Calculations on PbN3Br [P21/m] (on the lattice of PbN3Cl) with r²SCANh yield a calculated minimum direct energy gap of 3.867 eV and a median photon energy of the optical transitions of 6.317 eV.
Calculations on ScYCs2Se4 [P-3m1] with LDA yield a calculated minimum direct energy gap of 1.977 eV.
Calculations on Lu2S3 [R-3m] (-1% biaxial strain in the (0001) plane) with HSE06+D3 yield a calculated minimum direct energy gap of 3.567 eV, a hole effective mass (harmonic mean over directions) of 0.749 m0, a strain energy of 2.459 meV atom⁻¹ and a mean in-plane stress (negative in compression) of -1.303 GPa.
Calculations on C12H12S4 [P21/c] (P = 1 GPa) with r²SCANh yield a calculated minimum direct energy gap of 2.125 eV.
With r²SCAN+D3(BJ), we obtain for VNbO5 [P4/nmm] a calculated minimum direct energy gap of 1.669 eV.
With r²SCAN-L, we obtain for CSe2 (carbon diselenide) [P42/mnm] a calculated minimum direct energy gap of 2.558 eV.
With evGW0@PBEsol, we obtain for C2Br3N [P21/c] (at 1.5 GPa) a calculated minimum direct energy gap of 6.034 eV.
Calculations on downeyite (selenium dioxide) (P = 3 GPa) with rev-vdW-DF2 yield a calculated minimum direct energy gap of 3.516 eV.
With HISS, we obtain for Lu3SbO3 [C2/m] (on the lattice of Gd3SbO3) a calculated minimum direct energy gap of 1.220 eV.
With PBEsol, we obtain for WMg3N4 [C2/m] a calculated minimum direct energy gap of 2.451 eV.
With MVS, we obtain for AgK2Cs3Sb2 [R-3m] a calculated minimum direct energy gap of 2.177 eV.
Calculations on CaK2I4 [C2/m] with WC yield a calculated minimum direct energy gap of 3.524 eV.
Calculations on WYN3 [C2/c] with r²SCAN yield a calculated minimum direct energy gap of 2.869 eV.
Calculations on C7H6FN3O4S2 [P1] (+2.4% biaxial strain parallel to (001), zero out-of-plane strain) with HSE06+D3 yield a calculated minimum direct energy gap of 4.764 eV.
Calculations on Cd4GeSiO8 [P2/m] with HSE06 yield a calculated minimum direct energy gap of 2.432 eV and a hole effective mass (harmonic mean over directions) of 2.112 m0.
With HSE06, we obtain for MgSc2SnN4 [Pmm2] a calculated minimum direct energy gap of 1.797 eV.
Calculations on CuPN2 [I-42d] with vdW-DF-cx yield a calculated minimum direct energy gap of 2.167 eV.
Calculations on C7H6N4Te [P-1] with LDA yield a calculated minimum direct energy gap of 1.677 eV.
With r²SCAN, we obtain for Zn3Pb2MgTe6 [P3m1] (with the lattice vectors of MgHg2Zn3Te6) a calculated minimum direct energy gap of 0.933 eV.
With evGW@r²SCAN, we obtain for Cd6S2Se3Te [Cm] ((001) biaxial strain, ε = +1.6%) a calculated minimum direct energy gap of 1.347 eV.
With r²SCAN, we obtain for Rb2SiSb2 [Ibam] ((010) biaxial strain, ε = +1%) a calculated minimum direct energy gap of 1.035 eV.
With B1WC, we obtain for ZnHgBe2SeTe3 [Pmm2] a calculated minimum direct energy gap of 2.081 eV.
With HSE06, we obtain for Ag2GeTe3 [Cmc21] (-4.5% biaxial strain parallel to (100), zero out-of-plane strain) a calculated minimum direct energy gap of 0.933 eV, a strain energy of 41.06 meV atom⁻¹ and a mean in-plane stress (negative in compression) of -4.669 GPa.
Calculations on Ga5P3As2 [C2] (shear strain of +3.38% between the [010] and [001] directions) with HSE06 yield a calculated minimum direct energy gap of 1.981 eV, a strain energy of 5.095 meV atom⁻¹ and a shear stress of 2.262 GPa. In the lab, GaP0.6As0.4 (alloy, F-43m) shows a smallest direct gap of 2.16 eV (polycrystal, 1e+17 carriers per cm³, 300 K, electroreflectance).
With HSE06, we obtain for CdZrF6 [P-31c] (-1% biaxial strain in the (0001) plane) a calculated minimum direct energy gap of 8.129 eV.
With HSE06+D3, we obtain for Sn2Zr2S5Se3 [P3m1] (P = 8 GPa) a calculated minimum direct energy gap of 1.674 eV.
With HSE06, we obtain for Cs3TaO2S2 [Imm2] a calculated minimum direct energy gap of 4.096 eV.
With B3PW91, we obtain for C2H8ClN5O [P-1] (at 6 GPa) a calculated minimum direct energy gap of 6.027 eV.
With GLLB-SC, we obtain for wurtzite indium phosphide [P63mc] ((10-10) biaxial strain, ε = -2.4%) a calculated minimum direct energy gap of 1.602 eV. When InP (P63mc) is measured, the band gap is 1.42 eV (nanostructure, 300 K, photoluminescence).
Calculations on C18H14N2O2Se2 [P21/c] with HSE06+D3(BJ) yield a calculated minimum direct energy gap of 2.525 eV.
With TASK, we obtain for Ga3In5As8 [Pmm2] a calculated minimum direct energy gap of 0.715 eV.
Calculations on AgLaSrSe3 [C2/m] ((010) biaxial strain, ε = -0.75%) with HSE06 yield a calculated minimum direct energy gap of 1.781 eV, a strain energy of 0.911 meV atom⁻¹ and a mean in-plane stress (negative in compression) of -0.651 GPa.